{"formula": "Pd2AlSi2", "sg": "P-3m1, trigonal", "xc": "PBEsol", "DOS near E_F (about ±0.2 eV) [states/eV per atom]": 0.389}
{"formula": "GdZn", "sg": "Pm-3m", "case": "at 4 GPa", "xc": "PBE", "net spin moment [μ_B/atom]": 3.73, "experiment": "GdZn (Pm-3m): net moment 3.68 μB/atom (at 5 K, from magnetisation curves, on a polycrystal)"}
{"formula": "CrTiHfN3", "sg": "P3m1", "xc": "PW91", "remark": "doubtful: it includes the strain energy of another functional's geometry", "heat of formation [eV atom⁻¹]": -1.27}
{"formula": "ordered BiTe0.5Se0.5", "sg": "P3m1, trigonal", "xc": "GFN1-xTB (tight binding)", "cell volume per atom [Å3/atom]": 28.8}
{"formula": "Er8FeGe2Sb4", "sg": "I-42m, tetragonal", "xc": "PBE", "heat of formation [eV atom⁻¹]": -0.65}
{"formula": "AlN (aluminum nitride)", "sg": "P-6m2, hexagonal", "xc": "MACE-MPA-0 (machine-learned potential)", "cell volume per atom [Å3/atom]": 9.1, "experiment": "AlN (P63mc): volume 10.43 Å³/atom (diffraction)"}
{"formula": "Lu4CoGa12", "sg": "Im-3m, cubic", "xc": "PBE", "cell volume per atom [Å3/atom]": 18.0}
{"formula": "rhombohedral silver bismuth selenide", "xc": "PBE", "remark": "doubtful: it includes the strain energy of another functional's geometry", "E − E(P4/mmm) [meV/atom]": -89.52}
{"formula": "LiSrAlF6 (LiSAF)", "sg": "P312, trigonal", "xc": "PBEsol", "cell volume per atom [Å3/atom]": 12.7}
{"formula": "ordered Ge0.2Si0.8", "sg": "C2/m, monoclinic", "case": "+3% uniaxial strain parallel to [010]", "xc": "PBE", "cell volume per atom [Å3/atom]": 21.4}
{"formula": "ordered Ta0.5Nb0.5N", "sg": "P-6m2, hexagonal", "case": "+1% biaxial strain parallel to (11-20)", "xc": "PET-MAD-S 1.6 (machine-learned potential)", "remark": "without LO-TO splitting", "ω_max(Γ) [cm⁻¹]": 639}
{"formula": "Mg14SnSb", "sg": "Amm2, orthorhombic", "case": "-2.4% biaxial strain parallel to (001)", "xc": "PET-OMat-S (machine-learned potential)", "cell volume per atom [Å3/atom]": 22.5}
{"formula": "Cu2NiAl", "sg": "F-43m, cubic", "xc": "r2SCAN", "DOS near E_F (about ±0.2 eV) [states/eV per atom]": 0.385, "Fermi velocity averaged over the Fermi surface [10⁵ m/s]": 8.385}
{"formula": "Zr2TiNiSi4", "sg": "Pm, monoclinic", "xc": "PBE", "heat of formation [eV atom⁻¹]": -0.62}
{"formula": "GeBi4Te7", "sg": "P-3m1", "case": "-1.5% uniaxial strain along [0001], other dimensions held", "xc": "HSE06", "calculated band gap [eV]": 0.65, "experiment": "unstrained GeBi4Te7 (P-3m1): band gap 0.22 eV (0 K, intrinsic conductivity against temperature)"}
{"formula": "YSc2InN4", "sg": "P2/m, monoclinic", "xc": "r²SCAN+D3(BJ)", "remark": "doubtful", "static ε_r": 44.7}
{"formula": "wurtzite aluminum arsenide", "case": "+3% biaxial (0001) strain at constant perpendicular cell length", "xc": "GFN1-xTB (tight binding)", "lowest ω_opt(Γ) (< 0 if imaginary) [cm⁻¹]": 48.09}
{"formula": "27R-silicon carbide", "xc": "HSE06", "calculated band gap [eV]": 2.92, "experiment": "SiC (6H, P63mc): band gap 3.0 eV (300 K)"}
{"formula": "ordered WSe0.25Te1.75", "sg": "P3m1, trigonal", "case": "+2% biaxial strain parallel to (0001)", "xc": "rev-vdW-DF2", "ε_zz (z normal to the (0001) plane) [%]": -0.968}
{"formula": "MgHg2Zn5Te8", "sg": "P3m1", "xc": "PET-MAD-S 1.6 (machine-learned potential)", "cell volume per atom [Å3/atom]": 30.8}
{"formula": "SnZnSSe", "sg": "P-6m2, hexagonal", "xc": "LDA", "remark": "doubtful", "effective mass of electrons [mₑ]": 0.71}
{"formula": "P-gold(I) bromide", "case": "+2.4% biaxial strain parallel to (001)", "xc": "PBE+D3(BJ)", "remark": "without LO-TO splitting", "ω_max(Γ) [cm⁻¹]": 241}
{"formula": "TaMoN2", "sg": "P-3m1", "xc": "PET-OMat-S (machine-learned potential)", "heat of formation [eV atom⁻¹]": -0.72}
{"formula": "ZrSiS (zirconium silicon sulfide)", "sg": "P4/nmm, tetragonal", "case": "+2.4% biaxial strain parallel to (001)", "xc": "PBEsol", "strain-induced change in total energy [meV/atom]": 17.04, "average in-plane stress (tensile positive) [GPa]": 6.854}